Computed values

Q: What does HSE06 give for cubic C1 Ni6 Zn2 (Fm-3m)?
A: The compression modulus is 193 GPa.

Q: What does PBEsol give for orthorhombic O2 Pd1 Rb2 (Immm)?
A: The average high-frequency dielectric constant is 4.639 and the n_avg (long-wavelength limit, mean over directions) is 2.154.

Task: estimate the PBEsol result for tetragonal Bi2 Cd4 O1 (I4/mmm).
Answer: cell volume per atom 23.1 Å³ per atom

Q: What does BEEF-vdW give for V2W (Fmmm)?
A: The cell volume per atom is 14.3 Å³ per atom.

Task: estimate the HSE06 result for orthorhombic Al2 Ga1 Mn6 Si3 (Immm) (remark: doubtful: it relaxed to a cell whose proportions differ from the given one's by over 8%).
Answer: total magnetic moment per atom 1.89 μ_B/atom

Q: What does r²SCAN give for orthorhombic Cd1 Se1 Te3 Zn3 (Amm2) (biaxially strained by +0.5% in the (010) plane)?
A: The first-shell Cd bond distance (max.) is 2.814 Å and the out-of-plane strain ε_⊥ for the (010) orientation is -0.380 %.

Task: estimate the OFR2 result for orthorhombic As1 Ca2 Cu2 Sb1 (Imma).
Answer: calculated band gap 0.00 eV

Q: What does GFN1-xTB (tight binding) give for PtTiNb2S8 (P3m1) (-1.2% biaxial strain in the (0001) plane) (remark: doubtful: it relaxed to a cell whose proportions differ from the given one's by over 8%)?
A: The cell volume per atom is 15.9 Å³ per atom.

Task: estimate the r2SCAN-L result for tetragonal C1 Hf2 N2 Ti1 (I4/mmm).
Answer: density of states within about 0.2 eV of the Fermi energy 0.273 states/eV per atom

Task: estimate the GAM result for tetragonal O6 Sr1 Ta2 (P4/mmm).
Answer: cell volume per atom 14.0 Å³ per atom
In experiments on O6 Sr1 Ta2 (Pnma), the volume is 13.12 Å³/atom (diffraction).

Q: What does PET-OMat-S (machine-learned potential) give for hexagonal Al6 Ga2 Ni1 (P-62m)?
A: The stiffness matrix element C44 is 29.90 GPa, the ν_VRH is 0.315, the longitudinal acoustic velocity (polycrystalline average) is 5.376 km s⁻¹, the transverse wave speed c_T in a polycrystalline solid is 2.795 km s⁻¹ and the Debye temperature Θ_D from the average sound velocity is 368.4 K.

Q: What does GFN1-xTB (tight binding) give for Ge2Sn (I-4m2)?
A: The cell volume per atom is 26.8 Å³ per atom.